optB86b-vdW gives Bi4Po2S (R-3m) a net magnetic moment μ of 0.00 μ_B/atom.
r²SCAN predicts that DyErNi3P3O (P4/nmm) (remark: 4f moments left out) has a net magnetic moment μ of 0.00 μ_B/atom.
Experiment gives Fe0.5Pd0.5 (alloy, Fm-3m) a saturation moment per atom of 1.604 μB. r²SCAN gives FePd (iron palladium) (P4/nmm) a net magnetic moment μ of 1.70 μ_B/atom.
HSEsol gives WO3 (P3) a net magnetic moment μ of 0.00 μ_B/atom.